Calculated properties

Formula & Space group & Method & Remark & Calculated energy band gap [eV] & observed \\
\hline
CuAl$_5$S$_8$ & F$\bar{4}$3m, #216 & DFT-r2SCAN & - & 1.78 & - \\
RbSrSb & P4/nmm & DFT-HSE06 & - & 1.77 & - \\
Cs$_3$SrBiZrTe$_3$ & P2$_1$, #4 & DFT-r2SCAN & - & 1.64 & - \\
Sb$_8$Se$_3$S$_9$ & P$\bar{1}$, #2 & DFT-HSE06 & - & 1.68 & - \\
LiAg2SbS4 & I-42m & DFT-HSE06 & - & 1.60 & - \\
AlSiSe$_3$ & P$\bar{3}$1m, #162 & DFT-HSE06 & - & 2.52 & - \\
TmCuTe2 & P3m1 & DFT-HSE06 & 4f levels left out & 1.17 & - \\
orthorhombic thallium monofluoride & Pbcm, #57 & rev-vdW-DF2 & - & 2.98 & - \\
Ag$_2$ZnSiTe$_4$ & I$\bar{4}$, #82 & an optimally tuned hybrid with spin-orbit coupling & - & 1.57 & - \\
AlSi$_4$C$_4$N & Cmc2$_1$, #36 & DFT-HSE06 & - & 3.40 & - \\
Cs$_2$CaP$_2$O$_6$ & R$\bar{3}$m, #166 & DFT-HSE06 & - & 6.68 & - \\
niobium oxide phosphate & Pna2$_1$, #33 & DFT-r2SCAN & - & 3.61 & - \\
Li2Cu7NbV2Te12 & Cmm2 & DFT-r2SCAN & - & 0.41 & - \\
PtSb$_2$Te$_5$ & R$\bar{3}$m, #166 & DFT-HSE06 & - & 0.00 & - \\
aluminium orthoborate & Cc, #9 & DFT-r2SCAN & - & 5.56 & - \\
MgZn$_3$O$_4$ & Pm$\bar{3}$m, #221 & DD-r2SCANH with spin-orbit coupling & - & 4.06 & Mg0.25Zn0.75O (alloy, wurtzite, P63mc): band gap = 3.8 eV (film, 300 K, optical absorption) \\